DFT results

| formula | symmetry | case | experiment | theory | remark | result |
|---|---|---|---|---|---|---|
| cesium rubidium phosphide (Cs2RbP7) | Cm | - | - | r²SCAN+rVV10 | - | heat of formation -0.5 eV per atom |
| Tl2TcF6 | P-3m1 | - | - | r²SCAN+rVV10 | - | net magnetization 0.0 Bohr magnetons per atom |
| scandium arsenide (Sc2As) | I4/mmm | - | - | DFT-PBE | - | heat of formation -1.0 eV per atom |
| Na2(OH)2·H2O | Amm2 | - | - | r²SCAN+D3 | - | net magnetization 0.0 Bohr magnetons per atom |
| barium neodymium copper oxide (BaNd2CuO5) | P4/mbm | - | - | DFT-r2SCAN | 4f moments left out; the magnetic order is undecided | net magnetization 0.1 Bohr magnetons per atom |
| sodium beryllium arsenide (NaBeAs) | P213 | - | - | DFT-HSE06 | - | theoretical band-gap energy 2.0 eV |
| Sr-La-Pb compound Sr3La2Pb3 | P63/mcm | - | - | DFT-r2SCAN | - | heat of formation -0.7 eV per atom |
| titanium tantalum oxide (TiTaO4) | Cmmm | - | - | r²SCAN+rVV10 | - | volume per atom 11 Å³ per atom |
| magnesium zinc sulfide (Mg2Zn3S5) | C2 | - | - | DFT-HSE06 | - | theoretical band-gap energy 3.8 eV |
| magnesium titanium hydride (MgTi10H8) | Immm | - | - | DFT-PBE | - | volume per atom 11 Å³ per atom |
| lithium iridium silicide (LiIrSi) | Pnma | - | - | DFT-r2SCAN | - | crystallographic density Dx 8.54 g cm⁻³; E_coh 5.17 eV per atom; Fermi-level density of states 0.26 per eV per atom |
| copper gold bromide (CuAuBr4) | P-1 | - | - | DFT-HSE06 | - | theoretical band-gap energy 1.2 eV |
| Rb2Fe3Si2O9 | P-3m1 | - | - | DFT-r2SCAN | the magnetic order is undecided | largest atom-resolved magnetic moment 3.63 Bohr magnetons; magnetization 0.00 T; magnitude of the spin polarisation of the Fermi-level density of states 0.0 %; energy change from FM to the most stable non-FM ordering -55.3 meV per magnetic atom |
| Li5SeS2 | P3m1 | - | - | DFT-r2SCAN | - | heat of formation -1.3 eV per atom |
| manganese(II) chloride (MnCl2) | C2/m | - | - | DFT-PBE | - | volume per atom 23 Å³ per atom |
| strontium bismuth ruthenium oxide (SrBiRuO6) | P-31m | - | - | DFT-r2SCAN | - | volume per atom 15 Å³ per atom |
| double perovskite Ca2MnReO6 | - | - | ordered moment = 4.35 μB (monoclinic double perovskite, for Mn, 2 K, neutron powder diffraction) | DFT-PBE | - | largest atom-resolved magnetic moment 3.44 Bohr magnetons; magnetization 0.34 T; magnitude of the spin polarisation of the Fermi-level density of states 31 %; energy change from FM to the most stable non-FM ordering 59 meV per magnetic atom |
| HPC-bismuth oxide | - | - | Bi2O3 (P21/c): cohesive energy = 3.61 eV per atom (heats of formation); Bi2O3 (bismite, P21/c): density = 9200 kg/m³ (298 K) | DFT-PBE | - | crystallographic density Dx 9.77 g cm⁻³; formation energy with respect to competing phases 61 meV per atom; E_coh 4.02 eV per atom |
| lithium zirconium tungsten oxide (Li2ZrWO6) | R3 | - | - | DFT-r2SCAN | - | bulk elastic modulus 120 GPa |
| Lu2GeO5 | C2/c | - | - | DFT-r2SCAN | - | heat of formation -3.1 eV per atom |
| cobalt beryllium carbide (CoBe4C) | Cmcm | - | - | DFT-PBE | - | crystallographic density Dx 3.85 g cm⁻³; formation energy with respect to competing phases 41 meV per atom; E_coh 4.84 eV per atom; Fermi-level density of states 0.13 per eV per atom |
| europium vanadium iodide (Eu2VI6) | R-3 | - | - | DFT-PBE | - | theoretical smallest valence-to-conduction band separation at the same k-point 0.65 eV |
| sodium lithium copper telluride (Na2LiCuTe2) | P-4m2 | - | - | DFT-r2SCAN | - | heat of formation -0.9 eV per atom |
| Rb-Cu-Pb compound Rb3CuPb4 | Pmmn | - | - | r²SCAN+rVV10 | - | net magnetization 0.0 Bohr magnetons per atom |
| sodium thallium selenide (NaTlSe2) | I-42d | - | - | DFT-PBE | - | theoretical band-gap energy 0.7 eV |
| Ru-Rh compound RuRh8 | Immm | ISPIN = 1 | - | DFT-r2SCAN | - | heat of formation 0.0 eV per atom |
| Rb2TlFeF6 | Fm-3m | - | - | r²SCAN with spin-orbit coupling in second variation | - | μ_orb of the most magnetic atom (r2SCAN) 0.010 Bohr magnetons |
| lutetium yttrium oxide (LuYO3) | Pnma | - | - | the learned potential PET-MAD, at its own relaxed structure and not DFT's | - | average atomic volume calculated with a machine-learning force field (MLFF) 13.43 Å³ per atom; energy of formation ΔEf from a machine-learned interatomic potential -3.883 eV per atom; energy relative to competing phases (MLIP) 77 meV per atom |
| rubidium nickel phosphide (Rb2NiP2) | Pnma | - | - | DFT-HSE06 | - | theoretical smallest valence-to-conduction band separation at the same k-point 2.23 eV |
| Li2CuO2(O2) | P2/m | - | - | DFT-PBE | - | crystallographic density Dx 3.45 g cm⁻³; formation energy with respect to competing phases 50 meV per atom; E_coh 3.75 eV per atom; Fermi-level density of states 0.26 per eV per atom |
| rubidium lead trichloride (RbPbCl3) | Amm2 | - | - | r²SCAN+rVV10 | - | theoretical band-gap energy 3.0 eV |
| cesium copper fluoride (Cs2Cu2F9) | P4/mmm | - | - | DFT-r2SCAN | - | crystallographic density Dx 3.56 g cm⁻³; formation energy with respect to competing phases 63 meV per atom; E_coh 3.29 eV per atom |